Calculations on RbSbSn (space group P6$_{3}$mc, No. 186) with a fit to the RPA's screening (on r2SCAN's bands) yield an inverse range of the screening of 1.07 Å⁻¹.
With DFT (r2SCAN), we obtain for Co$_{3}$Rb$_{2}$S$_{4}$ (space group Ibam, No. 72) a density of 3.85 g/cm³, an energy above competing phases of -48 meV/atom and a cohesive energy of 3.90 eV/atom.
With PET-OMat, harmonic (on a structure that the potential relaxed and DFT didn't), we obtain for Ni$_{2}$S$_{3}$Ti (space group P$\bar{3}$m1, No. 164) a lowest optical phonon at Γ (negative if imaginary) by a learned potential of 77 cm⁻¹, a highest phonon at Γ without the LO shift by a learned potential of 392 cm⁻¹, a lowest phonon among the waves that double the cell (negative if imaginary) by a learned potential of 50 cm⁻¹, a most imaginary phonon (negative, or 0 if there is none) by a learned potential of 0 cm⁻¹, a top of the phonon spectrum by a learned potential of 418 cm⁻¹ and a mean phonon frequency by a learned potential of 221 cm⁻¹.
Calculations on Li2Mn4Se5 (space group I-4) with r2SCAN+rVV10 yield a density of 4.16 g/cm³, an energy above competing phases of 47 meV/atom and a cohesive energy of 3.80 eV/atom.
With DFT (r2SCAN), we obtain for Al$_{11}$LiP$_{10}$Te$_{2}$ (space group P1, No. 1) a formation energy of -0.70 eV per atom.
With DFT (r2SCAN), we obtain for CaF$_{6}$HgPd (space group R$\bar{3}$, No. 148) a density of 5.25 g/cm³, an energy above competing phases of 116 meV/atom and a cohesive energy of 3.63 eV/atom.
Calculations on CrMn$_{2}$O$_{6}$Sb (space group R3, No. 146) with r2SCAN+rVV10 yield a magnetic moment of 0.00 μB per atom.
With DFT (PBE), we obtain for CuNdP$_{2}$Zn (space group P2/m, No. 10) a density of 5.91 g/cm³ and a states at Fermi level of 0.07 per eV per atom.
With r2SCAN+U, we obtain for MgNiFe4O8 (space group C2/m) a calculated band gap of 1.63 eV. In the lab, MgNiFe4O8 (alloy, Fd-3m) shows a band gap of 1.85 eV (nanostructure, diffuse reflectance).
Calculations on Nb$_{3}$O$_{9}$Pb$_{2}$ (space group P4/mmm, No. 123) with DFT (r2SCAN) yield a calculated band gap of 0.00 eV.
Calculations on K$_{4}$Lu$_{9}$Na$_{3}$O$_{18}$Tl$_{2}$ (space group C2/m, No. 12) with r2SCANh yield a magnetic moment of 0.00 μB per atom.
With DFT (r2SCAN), we obtain for AuRh$_{2}$U$_{3}$Zn$_{3}$ (space group P$\bar{6}$2m, No. 189) a density of 12.46 g/cm³, an energy above competing phases of 0 meV/atom, a cohesive energy of 4.35 eV/atom and a states at Fermi level of 0.78 per eV per atom.
Calculations on Be$_{3}$BiNi$_{5}$Te (space group P4/nmm, No. 129) with r2SCAN+rVV10 yield a formation energy of -0.27 eV per atom.
Calculations on CaMgTe$_{2}$ (space group P4/nmm, No. 129) with hybrid DFT (HSE06) yield a calculated band gap of 1.41 eV.
Calculations on BiCd$_{2}$I$_{7}$ (space group R$\bar{3}$, No. 148) with r2SCAN+rVV10 yield a magnetic moment of 0.00 μB per atom.
Calculations on FeMn$_{4}$Rh (space group Cmmm, No. 65) with DFT (r2SCAN) (remark: the magnetic order is undecided) yield a magnetic moment of 0.00 μB per atom.
With DFT (r2SCAN), we obtain for N$_{2}$O$_{4}$Sr (space group P1, No. 1) a volume of 15.1 Å³ per atom.
With DFT (r2SCAN), we obtain for Na2MgSb2 (space group P4/mbm) a magnetic moment of 0.00 μB per atom.
With r2SCAN+rVV10, we obtain for AuBr$_{6}$Rb (space group F$\bar{4}$3m, No. 216) a volume of 33.7 Å³ per atom.
Calculations on hP12-WB2 (space group P63/mmc) with DFT (PBE) yield a shear modulus of 222.1 GPa and a Young's modulus of 542 GPa.
Calculations on Mn3CN (space group Cmcm) with DFT (r2SCAN) yield a magnetic moment of 0.00 μB per atom.
With DFT (r2SCAN), we obtain for BiO$_{3}$Ra (space group Pm$\bar{3}$m, No. 221) a calculated band gap of 0.00 eV.
With DFT (PBE), we obtain for FeF2 (space group Pbcn) a formation energy of -1.90 eV per atom. As measured, FeF2 (P42/mnm) has a formation enthalpy of -744 kJ/mol.
With r2SCAN+rVV10, we obtain for lead palladium oxide (space group Imma, No. 74) a volume of 14.9 Å³ per atom. In the lab, PbPdO2 (Imma) shows a volume of 15.05 Å³/atom (diffraction).